DFT results

Task: estimate the GGA-PBEsol result for SnSiGe2(11-20) in P3m1 (4.1 Å thick hydrogen-passivated film).
Answer: electron affinity 2.94 eV

Task: estimate the HSE06@PBE result for hexagonal LiO in P63/mmc.
Answer: computed band gap 4.22 eV
As measured, LiO (P63/mmc) has an optical gap of 3.0 eV (powder, 295 K, UV/Vis diffuse reflectance).

Task: estimate the GGA-PBE result for a nanosheet of Sn4PbGe3Se8.
Answer: formation energy -0.32 eV/atom

Q: What does HSE06+D3(BJ) give for chalcopyrite CdGeAs2(110) in I-42d (6.3 Å thick layer)?
A: The computed smallest direct gap is 0.973 eV.
When bulk CdGeAs2 (I-42d) is measured, the band gap is 0.53 eV.